Calculated properties

crystal; symmetry; system; expt.; functional; remark; top zone-centre optical mode [cm^-1]
AlGaMgO4; R3m, #160; external pressure of 9 GPa; -; PBEsol; without LO-TO splitting; 756
BaInAs; P63/mmc, #194; -; -; PET-OMAD-S (machine-learned potential); without LO-TO splitting; 163
Sc2InN3; Immm, #71; external pressure of 6 GPa; -; PBE; without LO-TO splitting; 554
In2HfSiO7; Cm, #8; -; -; SevenNet-l3i5 (machine-learned potential); without LO-TO splitting; 992
HfGeO4; Cmmm; +1% biaxial strain in the (001) plane; -; LDA; without LO-TO splitting; 801
CoBrCl; -; freestanding sheet, both in-plane lattice constants changed by +1.5%; -; MACE-MPA-0 (machine-learned potential); without LO-TO splitting; 197
BaNaAl8; Cmmm, #65; -; -; PET-OMAD-S (machine-learned potential); without LO-TO splitting; 356
hexagonal tungsten carbide; P-6m2, #187; -; -; BLYP; without LO-TO splitting; 569
ZrNiSi4; R-3m, #166; -; -; PET-OMat-S (machine-learned potential); without LO-TO splitting; 396
ordered CdS0.5Se0.5; P-6m2, #187; -; -; PBEsol; without LO-TO splitting; 212
berndtite (tin disulfide); P-3m1, #164; -; highest zone-centre phonon 339 cm⁻¹ (single crystal, room-temperature far-infrared reflectivity); LDA; without LO-TO splitting; 343
HgMg2Se3; P-3m1, #164; -; -; RPBE; without LO-TO splitting; 305
chromium disulfide; -; freestanding sheet; -; PBEsol; without LO-TO splitting; 518
NiAs-type molybdenum mononitride; -; -; -; MACE-MPA-0 (machine-learned potential); without LO-TO splitting; 374
tellurium trioxide; R-3c, #167; external pressure of 10 GPa; -; PBE+D3(BJ); without LO-TO splitting; 700
Sc2GaB3N6; Cm; -; -; PET-MAD-S 1.6+D3(BJ) (machine-learned potential); without LO-TO splitting; 1232
ordered Ga0.5Al0.5P; P3m1, #156; external pressure of 1.5 GPa; -; PBE+D3(BJ); without LO-TO splitting; 455
lanthanum yttrium sulfide; P3m1, #156; -; -; PET-OMAD-S (machine-learned potential); without LO-TO splitting; 276
ordered Ge0.75Si0.25; P3m1, #156; shear strain of +2.25% between the [0001] and [11-20] directions; -; Tersoff (force field); without LO-TO splitting; 432
cubic zirconium nitride; -; uniaxial strain ε = +0.75% along [001]; -; rev-vdW-DF2; without LO-TO splitting; 495
boron phosphide; P63/mmc, #194; -; BP (zinc blende, F-43m): highest zone-centre phonon 794 cm⁻¹ (300 K, Raman scattering); LDA; without LO-TO splitting; 995
cubic perovskite cesium lead fluoride; -; (001) biaxial strain, ε = +1%; -; PBE; "doubtful; without LO-TO splitting"; 136
ordered Hg0.5Zn0.5Se; P3m1, #156; using the HgZnS2 cell parameters; -; Stillinger-Weber (force field); without LO-TO splitting; 357
ordered Sc0.5Ga0.5N; R-3m, #166; -; -; PBEsol; without LO-TO splitting; 660
Ni6Ag2BiSb; Pmm2, #25; -; -; MACE-MPA-0 (machine-learned potential); without LO-TO splitting; 268
vacancy-ordered double perovskite Rb2SnBr6; Fm-3m; -; -; PBEsol; without LO-TO splitting; 211
MgZn2O3; Imm2, #44; (001) biaxial strain, ε = +3%; -; PBE; without LO-TO splitting; 515
3R-calcium disilicide; -; (0001) biaxial strain, ε = -1.2%; unstrained CaSi2 (layered Zintl phase, R-3m): highest zone-centre phonon 415 cm⁻¹ (powder, Raman spectroscopy); PBE; without LO-TO splitting; 423
TaNbMoSi6; P2, #3; -; -; PET-OMat-S (machine-learned potential); without LO-TO splitting; 412
4H-Ge; P63/mmc; -; Ge (Fd-3m): highest zone-centre phonon 300 cm⁻¹ (at room temperature, by Raman spectroscopy, on intrinsic Ge); PBEsol; "doubtful: the k-mesh, or the interpolation on it, may be too coarse; without LO-TO splitting"; 289
CoAgAl2; P4/mmm; -1% uniaxial strain along [001]; -; MACE-MPA-0 (machine-learned potential); without LO-TO splitting; 350
BeZnSe2; P3m1, #156; shear strain of +3% between the [0001] and [11-20] directions; -; PBE; without LO-TO splitting; 492